Simulation summary

1. Y4Rh3Pd [P4/mmm]: HISS volume 20.2 Å³ per atom
2. In$_2$O$_4$Sr [C2]: r²SCAN volume 15.4 Å³ per atom [expt.: In2O4Sr (Pnma): volume = 13.10 Å³/atom (diffraction)]
3. ordered Sr$_{1.75}$Ca$_{0.25}$P [R3m]: HSE volume 41.9 Å³ per atom
4. GaSb: GGA-PBEsol volume 28.5 Å³ per atom
5. Sn2PbSTe2 [Cm]: GGA-PBEsol volume 29.1 Å³ per atom
6. Cd$_3$LiO$_4$Rb [Cm], +0.5% uniaxial strain parallel to [010]: GGA-PBEsol volume 15.3 Å³ per atom
7. Hf$_2$N$_3$Nb$_2$ [Imm2]: r²SCAN volume 12.6 Å³ per atom
8. Fe$_2$OsP$_8$Ru [C2/m]: GGA-PBEsol volume 13.4 Å³ per atom
9. Co$_4$CuZr$_5$ [P4/mmm]: r²SCAN volume 16.1 Å³ per atom
10. PbSe$_2$Te$_2$Zn$_3$ [Pm]: r²SCAN volume 28.4 Å³ per atom
11. AgAl$_2$LiSe$_4$ [I$\bar{4}$]: GGA-PBEsol volume 23.4 Å³ per atom
12. CaMgVI6 [P312]: rev-vdW-DF2 volume 35.3 Å³ per atom
13. Ba$_2$O$_3$Sr [Cmcm]: rigid-ion Morse (force field) volume 19.6 Å³ per atom
14. KRhTe2 [P-3m1]: PET-MAD-S 1.6 (machine-learned potential) volume 28.0 Å³ per atom
15. ordered Mg$_{0.2}$Zn$_{0.8}$O [C2/m]: MACE-MPA-0 (machine-learned potential) volume 10.1 Å³ per atom
16. K$_3$O$_8$V [I$\bar{4}$2m]: r²SCAN+D3(BJ) volume 13.9 Å³ per atom